According to DFT (r2SCAN), a (001) slab of Ca4MgS5 [#87] has a surface energy of 0.5 J/m2.

At the Boltzmann equation in r2SCAN, with Rh's mass set to 27 level, B2O6RhY [#148] (temperature: 300, mass of: Rh, mass: 27.0) shows an average lattice thermal conductivity at room temperature (BTE, r2SCAN) with the atomic mass of one element changed of 12.89 W/m·K, a lattice thermal conductivity along the most conductive direction at room temperature (BTE, r2SCAN, atomic mass of one element changed) of 13.94 W/m·K, a minimum over directions of the lattice thermal conductivity κl at room temperature from r2SCAN Boltzmann transport with mass substitution on one element of 10.80 W/m·K, a ratio of κph along the most conductive direction to that along the least conductive at room temperature with one element assigned a different mass (Boltzmann transport, r²SCAN meta-GGA) of 1.29, a mean phonon thermal conductivity of the isotopically pure crystal at room temperature from the Boltzmann transport equation in r2SCAN, with the mass of one element altered of 12.97 W/m·K and a mean relative phonon linewidth at room temperature (BTE, r2SCAN, one element's mass changed) of 1.14 %.

At the DD-r2SCANH with spin-orbit coupling level, CdGa4N4O [#36] shows a theoretical bandgap of 2.6 eV.

At the DFT (r2SCAN) level, Co4Cr2Ga7 [#166] shows a G-modulus of 73 GPa and an elastic modulus of 186 GPa.

At the DFT (r2SCAN) level, AsInS4 [#82] shows a G-modulus of 11 GPa and an elastic modulus of 27 GPa.

At the DFT (r2SCAN) level, MnSiP5 [Cm] (remark: without LO-TO splitting) shows an ω_max(Γ) of 531 cm^-1.

Measurements on As2Se3 (P21/c) find a volume of 25.62 Å³/atom (diffraction). According to r2SCAN+rVV10, As2Se3 [P21] has a volume of 27 Å^3/atom.

At the r2SCAN's bands fitted to HSE06's (with spin-orbit coupling) level, SnTe3Zr [#148] shows a band gap used in the calculation (HSE06 with spin-orbit coupling) of 0.37 eV.